Computed values

1. Co1 Hg1 Ti4 [#123]: WC ΔEf -0.24 eV/atom
2. pyrite-type PbO2 [#205], (001) in-plane biaxial strain of +1%: PBEsol volume 13.1 Å3/atom [experimental value: unstrained PbO2 (P42/mnm): volume = 13.87 Å³/atom (diffraction)]